Simulation summary

Cu2PbS2Te (Imm2) by WC -> density of states within about 0.2 eV of the Fermi level 0.733 states/eV per atom
cubic indium monosulfide (InS) (Fm-3m), at p = 1.5 GPa by SG4 -> calculated band gap 0.00 eV; vs experiment: InS (orthorhombic, Pnnm) at ambient pressure: band gap 2.11 eV (single crystal, 10 K, optical absorption)
triclinic ZnAs2F12 (P-1), at p = 6 GPa by r2SCAN+D3(BJ) -> calculated band gap 5.36 eV
tetragonal InPd2Np2 (P4/mbm) by DFT (LDA) (remark: not the ground state) -> calculated band gap 0.00 eV